DFT results

With GGA-PBEsol, we obtain for niobium replacing chromium (Nb$_\text{Cr}$) in CrIr$_3$ in Pm$\bar{3}$m (substituted fraction x = 1/8) (remark: doubtful) a net spin moment of the cell of 8.416 μB.

With PET-OMAD-S (machine-learned potential), we obtain for lead replacing tin (Pb$_\text{Sn}$) in Ti$_2$SnN in P6$_3$/mmc (substituted fraction x = 1/8) a substitution energy of 0.72 eV.

Calculations on chlorine replacing sulfur (Cl$_\text{S}$) in Y$_4$SeS$_2$ in R$\bar{3}$m (substituted fraction x = 1/8) with r²SCAN yield a substitution energy of 1.76 eV.

Calculations on Ca$_2$MgO$_3$ in Immm with evGW0@r2SCAN yield a calculated smallest direct gap of 6.502 eV.

Calculations on a neutral interstitial hydrogen atom (H$_\text{i}$) in vacancy-ordered double perovskite rubidium hexachlorohafnate in Fm$\bar{3}$m (36-atom supercell) with GGA-PBEsol yield a largest shift of a host atom of 0.254 Å.

With r²SCAN, we obtain for a Ba$_2$BiNbO$_6$(010) slab in C2/m (6.0-Å-thick slab) an ionization potential of 5.56 eV.

Calculations on a neutral platinum-on-palladium antisite defect (Pt$_\text{Pd}$) (site 3 of 5) in PtPd$_{12}$Bi$_3$ in P4/mmm (32-atom supercell) with r2SCAN+SOC yield a density of states within about 0.4 eV of the Fermi level of 0.697 states/eV per atom.

With GGA-PBEsol, we obtain for the (100) facet of UOSe (uranium oxide selenide) in P4/nmm (7.6-Å-thick slab) a mean distance to the nearest neighbour of 2.395 Å, a distance between the film's outermost nuclei of 6.608 Å and a shortest distance between two atoms of 2.083 Å.

Calculations on a two-dimensional crystal of Sc$_2$Se$_3$ (scandium sesquiselenide) in R$\bar{3}$m (2 monolayers) with r2SCAN+D3(BJ) yield an electron affinity of 4.93 eV.

With HSE, we obtain for sulfur replacing tellurium (S$_\text{Te}$) in ordered HgSe$_{0.5}$Te$_{0.5}$ in I$\bar{4}$2d (substituted fraction x = 1/8) a calculated gap between filled and empty levels of 0.045 eV.

Measurements on Nb (Im-3m) find a volume of 17.98 Å³/atom (diffraction). With GGA-PBEsol, we obtain for Nb in P63/mmc a volume of 18.3 Å³/atom.

With DFT-LDA, we obtain for Y$_3$IrCuNiAl$_3$ in P$\bar{6}$ (remark: doubtful: it includes the strain energy of another functional's geometry) a formation energy of -0.64 eV/atom.

Calculations on the (11-20) surface of SnGe8C in R3m (7.9 Å film) with HSE (remark: doubtful: it includes the strain energy of another functional's geometry) yield a surface energy of 0.73 J/m2.

With HSE, we obtain for Y substituting for W in WP2 in C2/m (1 in 12) a substitution energy of 0.42 eV.

With DFT-LDA, we obtain for a neutral sulfur-on-tellurium antisite defect (S$_\text{Te}$) in a sheet of ordered GaTe$_{0.5}$S$_{0.5}$ (32-atom supercell) (remark: doubtful) an electron affinity of 4.64 eV.

Calculations on a sheet of Bi4Sb2S2Te7 in P1 (2 layers) with r2SCAN+D3(BJ) (remark: doubtful) yield an ionization potential of 5.49 eV.

With GGA-PBEsol, we obtain for a neutral vacant zinc site (Va$_\text{Zn}$) (next to 3 S and 1 Se) in ordered Cd$_{0.4}$Zn$_{0.6}$S$_{0.4}$Se$_{0.6}$ in Cm (30-atom supercell) (remark: doubtful: the moment doesn't fit the electron count, so bands are partly filled on this k-mesh) a net spin moment of the cell of 0.505 μB and a largest spin moment on one atom of 0.074 μB.

Calculations on Rh$_2$Co$_5$RuNi$_4$ in Cm with r²SCAN yield a formation energy of 0.03 eV/atom.

Calculations on the (110) surface of VPd2Ag in P4/mmm (3.9 Å film) with PBEsol+SOC yield a density of states within about 0.2 eV of the Fermi level of 0.967 states/eV per atom, a largest spin moment on one atom of 1.665 μB and a largest orbital moment on one atom, in size of 0.014 μB.

Calculations on a TaMoN(010) slab in Cm (4.4-Å-thick slab) with PBEsol+DMFT yield a largest lasting moment of a d shell in the paramagnet of 0.136 μB, a largest instantaneous moment of a d shell of 1.782 μB and a mass enhancement of the quasiparticles of 1.083.

Calculations on a Sr$_2$O$_5$I(100) slab in C2 (4.5-Å-thick slab) with GGA-PBEsol yield a surface energy of 1.04 J/m2.

With r²SCAN, we obtain for fluorine replacing oxygen (F$_\text{O}$) (6-fold site) in Li$_3$BiO$_4$ in P2/c (12.5% F doping) a lattice constant a of 5.491 Å, a lattice constant b of 6.137 Å, a lattice constant c of 5.542 Å, a mean distance from the doped site to its 6 nearest neighbours of 2.297 Å and a change in volume per atom of 5.122 %.

With r²SCAN, we obtain for niobium replacing titanium (Nb$_\text{Ti}$) (8-fold site) in hexagonal pentatitanium trisilicide (substituted fraction x = 1/30) a substitution energy of 0.21 eV.

Calculations on CrSb3S8 in R-3m with rev-vdW-DF2 yield a formation energy of -0.40 eV/atom.